formula; space group; system; measured; theory; remark; result
In4NP2As; P3m1; -; -; SCAN0; -; computed direct gap Eg,dir 0.762 eV
ordered Hg0.6Zn0.4Te; Cm, monoclinic; -; -; HSE; -; computed band-gap energy 0.78 eV
Ru2Al3; I4/mmm, tetragonal; -1% biaxial strain parallel to (001); -; r²SCAN; -; strain along the (001) plane normal 0.801 %
C6H2Cl2N2O; P212121, orthorhombic; in the unit cell of C6H2Br2N2O; -; HSE06+D3(BJ); -; computed band-gap energy 2.97 eV
γ-silicon nitride; Fd-3m, cubic; +3% biaxial strain parallel to (111); unstrained Si3N4 (amorphous): refractive index 2 (at 1060 nm, 298 K); r²SCAN; -; "optical absorption threshold at 10 per micron 6.027 eV; R(589 nm) 15.06 %; refractive index at a wavelength of 589 nm 2.268; extinction coefficient at 589 nm 0.000; refractive index at a wavelength of 193 nm 2.900; extinction coefficient at 193 nm 0.254"
C8H20Cl4Se2Sn; P21/c, monoclinic; at 2 GPa; C8H20Cl4Se2Sn (P21/c) at ambient pressure: volume 11.92 Å³/atom (120 K, diffraction); r2SCAN+D3(BJ)-ATM; -; volume per atom 10.5 Å3/atom
B3 beryllium telluride; -; uniaxial strain ε = +2.4% along [110]; -; GGA-PBEsol; -; conduction-band effective mass 0.35 mₑ
Mn5NiCo6; Cmmm, orthorhombic; -; -; MACE-MPA-0 (machine-learned potential); -; bulk modulus K 165 GPa
beta-oxygen (O); -; +1% biaxial strain parallel to (0001); -; r2SCAN+D3(BJ); doubtful: two programs disagree under rVV10; volume per atom 18.6 Å3/atom
CsCrS2; Immm; spins ferromagnetic; -; GGA-PBEsol; -; volume per atom 27.2 Å3/atom
copper metavanadate; P-1, triclinic; uniaxial strain ε = +2% along [001]; unstrained CuV2O6 (triclinic, P-1): ordered moment 0.72 μB (for Cu, 0 K, powder neutron diffraction with NMR extrapolation); PBEsol+SOC; -; "largest atomic spin magnetic moment 0.564 μB; magnitude of the largest atomic orbital magnetic moment 0.046 μB"
MoRu2Ni; P4/mmm, tetragonal; [100] axis strained by +1.6%, remaining dimensions unchanged; -; SevenNet-l3i5 (machine-learned potential); -; "energy difference ΔE with respect to the unstrained lattice 3.994 meV/atom; uniaxial stress σ (positive in tension) 5.765 GPa"
HfV2In; P4/mmm, tetragonal; in the unit cell of HfZr2In; -; GGA-PBEsol; doubtful; average vF 1.768 10⁵ m/s
Mg4ZnHgAs4; P3m1; -1.5% uniaxial strain along [0001]; -; TASK; -; computed band-gap energy 1.09 eV
CaAg6Sb2; P4/mmm, tetragonal; -; -; GGA-PBEsol; doubtful; "Hill-averaged shear modulus GH 21.37 GPa; Young's modulus (Voigt–Reuss–Hill average) 58.57 GPa; stiffness matrix element C11 100.4 GPa; stiffness matrix element C33 122.3 GPa; Poisson's ratio (Hill) 0.370; aggregate compressional wave velocity VP 3.538 km s⁻¹"
CuAg; Pmma, orthorhombic; -; -; DFT-LDA; -; formation energy per atom 0.10 eV/atom
TiAg; Pm-3m, cubic; -; -; r2SCAN-L; -; net spin moment 0.53 Bohr magnetons per atom
MgTiAg4; Cmmm, orthorhombic; -; -; SevenNet-0 (machine-learned potential); -; volume per atom 18.0 Å3/atom
Rh4Zn3P; I4/mmm, tetragonal; -; -; r²SCAN; -; formation energy per atom -0.52 eV/atom
Mn4CuC2As; P-6m2, hexagonal; in the unit cell of Mn4AuC2As; -; HISS; -; net spin moment 1.91 Bohr magnetons per atom
cesium hexachlorostannate; I4/mmm, tetragonal; initialized in the P21/c phase; -; GGA-PBEsol; -; total energy with respect to the Fm-3m structure 0.04 meV/atom
MnRhCoGe; F-43m, cubic; -; -; r²SCAN; without LO-TO splitting; highest-frequency Γ mode without LO–TO splitting 260 cm^-1
Zr6RuSi2; P-62m, hexagonal; in the unit cell of Zr6RuGa2; -; GGA-PBEsol; -; "electronic density of states near the Fermi level (within about 0.2 eV) 0.993 states/eV per atom; Hill-averaged shear modulus GH 57.00 GPa; Young's modulus (Voigt–Reuss–Hill average) 147.2 GPa; stiffness matrix element C11 188.4 GPa; stiffness matrix element C12 61.47 GPa; stiffness matrix element C13 98.82 GPa"
SbTeSe4; C2/c, monoclinic; -; -; optPBE-vdW; doubtful: it includes the strain energy of another functional's geometry; formation energy per atom -0.06 eV/atom